DFT results

K3RbGe2As4 in Cm, under uniaxial strain of +2% in the [100] direction
functional: PBEsol
lowest zone-center optical phonon frequency (negative if imaginary): 56.88 cm^-1

MoWN in Pmmn
functional: MS-B86bl
formation energy from the elements: -0.07 eV per atom

Cs4AuCuAs2 in C2/m
functional: MS1
formation energy from the elements: -0.44 eV per atom

Nb3Ni in Pm-3n, on the lattice of Nb3Pt
functional: HSE06
calculated E_gap: 0.00 eV

Mg2Sc3Cu in P4/mmm
functional: r²SCAN
ρλ along the c-axis: 25.17 10⁻¹⁶ Ω m²

wurtzite CdTe in P63mc, -0.5% uniaxial strain along [0001]
functional: sX-LDA
cell volume per atom: 33.9 Å³/atom
experimental value: unstrained CdTe (F-43m): volume = 34.01 Å³/atom (diffraction)

Mg2ScPd3 in P4/mmm
functional: PBEsol
D(E) averaged from about 0.2 eV below to about 0.2 eV above E_F: 0.468 states/eV per atom

ZrTiVN3 in P312
functional: PET-OMat-S (machine-learned potential)
lowest zone-center optical phonon frequency (negative if imaginary): 152.6 cm^-1